Simulation summary

Task: estimate the r²SCAN result for BaSnGe (Pnma).
Answer: shear modulus 12 GPa and Young's modulus 31 GPa

Task: estimate the r²SCAN result for Y7Cu2P3S5 (P3m1).
Answer: shear modulus 51 GPa and Young's modulus 129 GPa

Task: estimate the r²SCAN+rVV10 result for KBa2HfTe5 (Cmcm).
Answer: shear modulus 17 GPa and Young's modulus 43 GPa

Task: estimate the r²SCAN+rVV10 result for BiSbSeS3 (C2/m).
Answer: shear modulus 15 GPa and Young's modulus 39 GPa

Q: What does r²SCAN give for Ca2ZnAs2 (Pm)?
A: The shear modulus is 35 GPa and the Young's modulus is 86 GPa.

Task: estimate the r²SCAN result for Ba3LaLu2ScO9 (R3).
Answer: shear modulus 52 GPa

Task: estimate the r²SCAN result for Ti7O11 (C2/m).
Answer: shear modulus 97 GPa and Young's modulus 247 GPa

Task: estimate the r²SCAN+rVV10 result for Ti3Fe4SiTe2 (P3m1).
Answer: shear modulus 108 GPa and Young's modulus 270 GPa

Q: What does r²SCAN+U give for ferric antimonate (Cmmm)?
A: The shear modulus is 103 GPa and the Young's modulus is 265 GPa.

Q: What does r²SCAN give for Ag2BiZn2GaTe2O12 (I41/acd)?
A: The shear modulus is 45 GPa and the Young's modulus is 121 GPa.

Q: What does r²SCAN give for CuRhTe2 (P-3m1)?
A: The shear modulus is 32 GPa and the Young's modulus is 85 GPa.

Q: What does r²SCAN+rVV10 give for LiBa6ScTe4S6 (P-3)?
A: The shear modulus is 16 GPa and the Young's modulus is 41 GPa.

Task: estimate the r²SCAN+rVV10 result for BiHfSbO4S (P21/c).
Answer: shear modulus 50 GPa and Young's modulus 128 GPa

Q: What does r²SCAN give for titanium monoantimonide (P63/mmc)?
A: The shear modulus is 47 GPa and the Young's modulus is 119 GPa.

Experiment gives CuO (C2/c) a shear modulus of 47 GPa (polycrystal, measured elastic data extrapolated to full density) and a Young's modulus of 125 GPa (polycrystal, measured elastic data extrapolated to full density).
Q: What does r²SCAN+U give for tenorite (copper monoxide)?
A: The shear modulus is 29 GPa and the Young's modulus is 80 GPa.

Q: What does r²SCAN+rVV10 give for Na2HgSiS4 (I-4)?
A: The shear modulus is 8 GPa and the Young's modulus is 21 GPa.

Task: estimate the r²SCAN+rVV10 result for gold monosulfide (P21/c).
Answer: shear modulus 22 GPa and Young's modulus 58 GPa

Task: estimate the r²SCAN result for ordered Ta2.5Nb0.5Sn (P-4m2).
Answer: shear modulus 40 GPa and Young's modulus 111 GPa

Task: estimate the r²SCAN result for Ba7Ru2O12 (P21212).
Answer: shear modulus 33 GPa and Young's modulus 86 GPa

Task: estimate the r²SCAN result for Na3TaNb2O6 (P-6m2).
Answer: shear modulus 111 GPa and Young's modulus 272 GPa

Task: estimate the r²SCAN result for KNaPtTe (Pmmn).
Answer: shear modulus 10 GPa and Young's modulus 25 GPa

Task: estimate the r²SCAN result for Lu6Cr3Th11O40 (P-42m).
Answer: shear modulus 61 GPa and Young's modulus 164 GPa

Q: What does r²SCAN+U give for MoO(SO4) (P-1)?
A: The shear modulus is 48 GPa and the Young's modulus is 116 GPa.

Task: estimate the r²SCAN result for HfFe6Sn6 (P6/mmm).
Answer: shear modulus 65 GPa and Young's modulus 164 GPa

Q: What does r²SCAN give for Cu6HfTaTe7I (R3m)?
A: The shear modulus is 21 GPa and the Young's modulus is 50 GPa.

Q: What does GGA-PBEsol give for Mg3SiN (Pm-3m)?
A: The shear modulus is 48 GPa and the Young's modulus is 121 GPa.

Task: estimate the r²SCAN+rVV10 result for InSb3O6 (C2).
Answer: shear modulus 37 GPa and Young's modulus 93 GPa

Task: estimate the r²SCAN result for PbLa10S16 (P-4).
Answer: shear modulus 33 GPa and Young's modulus 85 GPa

Q: What does r²SCAN+rVV10 give for Be2SiS4 (Pmn21)?
A: The shear modulus is 48 GPa and the Young's modulus is 115 GPa.

In experiments on K (bcc, Im-3m), the shear modulus is 1.3 GPa. In experiments on K (phase not stated), the Young's modulus is 3.53 GPa (83 K).
Task: estimate the r²SCAN result for elemental potassium (P63/mmc).
Answer: shear modulus 1 GPa and Young's modulus 3 GPa

Q: What does r²SCAN give for Mg4ScO5 (R-3m)?
A: The shear modulus is 128 GPa and the Young's modulus is 307 GPa.

Task: estimate the r²SCAN result for CaBiO3 (R3).
Answer: shear modulus 48 GPa and Young's modulus 127 GPa